First-principles data

crystal; symmetry; case; theory; result; experiment
Hg3AsS4Br; P63mc, hexagonal; -; OFR2; heat of formation -0.26 eV atom⁻¹; -
wurtzite cuprous hydride; -; -; DFT-LDA; heat of formation 0.02 eV atom⁻¹; formation enthalpy 5.1 kcal/mol (298 K)
CsBiGeS4; P21/c; -; SCAN; "a 6.631 Å; cell parameter along the b axis 6.949 Å; c 19.260 Å; ∠(a, c) 111.92 degrees"; -
CuCd(SeO3)2; P21/c, monoclinic; -; rev-vdW-DF2; mean atomic volume 14.3 A^3/atom; volume 14.13 Å³/atom (293 K, diffraction)
La5Si3; I4/mcm, tetragonal; -; r2SCAN meta-GGA; heat of formation -0.68 eV atom⁻¹; -
wurtzite InN; P63mc; -; HSEsol; bulk modulus 154 GPa; bulk modulus 125.5 GPa (wurtzite, fitted with unusually high pressure derivative 12.7, angle-dispersive X-ray diffraction)
Cs2In2(Te4O10)(TeO3)2; P-1; -; BEEF-vdW; mean atomic volume 19.5 A^3/atom; volume 17.95 Å³/atom (298 K, diffraction)
Pb3BiV3O12; Cc, monoclinic; -; HSE06, corrected for spin-orbit coupling; heat of formation -1.88 eV atom⁻¹; -
ilmenite NaBiO3; R-3; on the r2SCAN structure; HSE06 hybrid DFT; calculated direct gap Eg^dir 2.73 eV; -
mercury indium selenide; I-4, tetragonal; -; r2SCAN+D3; mean atomic volume 28.7 A^3/atom; volume 28.00 Å³/atom (diffraction)
MgNi3C; Pm-3m, cubic; -; r2SCAN+rVV10; heat of formation -0.10 eV atom⁻¹; -
Ba; Im-3m; -; r2SCAN0; bulk modulus 9 GPa; bulk modulus 9.81 GPa
TiS3; P21/m; -; r2SCAN+rVV10; energy required to separate the solid into free neutral atoms 4.70 eV atom⁻¹; -
jadarite NaLiHSiB3O8; -; -; PBE0; heat of formation -2.45 eV atom⁻¹; -
BaHo2ZnO5; Pnma; -; BLYP; mean atomic volume 14.5 A^3/atom; volume 13.87 Å³/atom (diffraction)
spinel zinc gallium oxide; -; -; HSEsol; total (electronic + ionic) dielectric constant 10.1; static permittivity 9.8 (spinel, ceramic)